Task: estimate the DFT (LDA) result for Cr₇Ge [Pm-3].
Answer: density of states within about 0.2 eV of the Fermi level 0.952 states/eV per atom

Q: What does vdW-DF-cx give for LaAgZn2Si [Imm2]?
A: The density of states within about 0.2 eV of the Fermi level is 0.374 states/eV per atom.

Q: What does DFT-PBEsol give for Al₂BaB₂O₇ [Cmcm]?
A: The formation energy is -2.91 eV per atom.

Q: What does HSE06+D3(BJ) give for V2ReS6 [Cm] (+1.5% uniaxial strain along [010])?
A: The theoretical band gap is 0.00 eV.

Task: estimate the rev-vdW-DF2 result for Ge₂MnSe₄ [C2/m] (spiral order, spins rotating in 120° steps).
Answer: mean distance to the nearest neighbour 2.534 Å

Q: What does DFT-PBEsol give for Au₄W [I4/m] ([100] axis strained uniaxially by +1%)?
A: The energy relative to the unstrained cell is 0.356 meV/atom and the uniaxial stress, positive in tension is 0.749 GPa.

Q: What does MACE-MPA-0 (machine-learned potential) give for RuNb₇ [Im-3m] ([001] axis strained uniaxially by +3%)?
A: The volume is 17.7 Å³ per atom.

Q: What does DD-RSH-CAM give for BaAg2SiO3Se [Cmm2]?
A: The theoretical smallest direct gap is 2.448 eV.

Task: estimate the PET-OMat-S (machine-learned potential) result for Al₅CuCo [R3m].
Answer: elastic constant C44 51.95 GPa, Poisson's ratio (Hill average) 0.298, longitudinal speed of sound in a polycrystal 6.316 km/s, transverse speed of sound in a polycrystal 3.386 km/s and elastic Debye temperature 462.1 K

Q: What does DFT-PBEsol give for SrTiO3 [Imma]?
A: The volume is 11.8 Å³ per atom.
As measured, SrTiO3 (Pm-3m) has a volume of 11.85 Å³/atom (diffraction).

Task: estimate the DFT-PBEsol result for PbZnKCs [Ama2].
Answer: electron effective mass 0.15 electron masses

Task: estimate the PET-OMAD-S (machine-learned potential) result for CsRb3Zn2Sn2 [Pm].
Answer: shear modulus (Hill average) 6.39 GPa, Young's modulus (Hill average) 16.40 GPa, Poisson's ratio (Hill average) 0.283, longitudinal speed of sound in a polycrystal 2.296 km/s, transverse speed of sound in a polycrystal 1.262 km/s and elastic Debye temperature 123.3 K

Q: What does DFT (r2SCAN) give for CsBe4P3 [P4/mmm]?
A: The hole mass (harmonic mean over directions) is 0.331 m_e.

Task: estimate the optB88-vdW result for dinickel germanide (Ni₂Ge) [P6₃/mmc].
Answer: volume 12.1 Å³ per atom

Task: estimate the DFT (r2SCAN) result for monoclinic lanthanum tantalate.
Answer: volume 13.7 Å³ per atom
Experimentally, it has a volume of 13.63 Å³/atom (diffraction).

Task: estimate the DFT-PBEsol result for CsB₃S₅ [P1] ([100] axis strained uniaxially by -3%).
Answer: volume 22.8 Å³ per atom

Q: What does DFT (r2SCAN) give for GaMn₄C₂As [P-6m2] (nonmagnetic calculation)?
A: The volume is 10.8 Å³ per atom.

Q: What does r2SCAN+D3(BJ) give for Ta2W2S7Te [P3m1]?
A: The volume is 19.6 Å³ per atom.

Task: estimate the DFT (r2SCAN) result for HfCu₂Tl₂Se₄ [C2/m].
Answer: electron effective mass 0.37 electron masses

Task: estimate the DFT (r2SCAN) result for Ga₂NiRu₃ [P-3m1].
Answer: theoretical band gap 0.00 eV

Task: estimate the GFN1-xTB (tight binding) result for Ga3Al4P6As [R3m] (+3.6% biaxial strain in the (0001) plane).
Answer: energy relative to the unstrained cell 24.21 meV/atom and mean in-plane stress, positive in tension 4.607 GPa

Q: What does vdW-DF-C09 give for FeCaSb₂O₆ [R3]?
A: The volume is 13.3 Å³ per atom.

Q: What does PET-MAD-S 1.6 (machine-learned potential) give for Zr2GeAs3 [P-4m2]?
A: The lowest optical phonon at the zone centre (negative if imaginary) is 79.21 cm⁻¹.

Task: estimate the DFT (LDA) result for Pb₅S₂I₆ [C2/m] (remark: doubtful: it includes the strain energy of another functional's geometry).
Answer: formation energy -0.82 eV per atom